Computed values

| formula | space group | measured | method | V/N [A^3/atom] |
|---|---|---|---|---|
| antiperovskite Ca3BiN | Pm-3m | volume 23.36 Å³/atom (diffraction) | r2SCANh | 23.3 |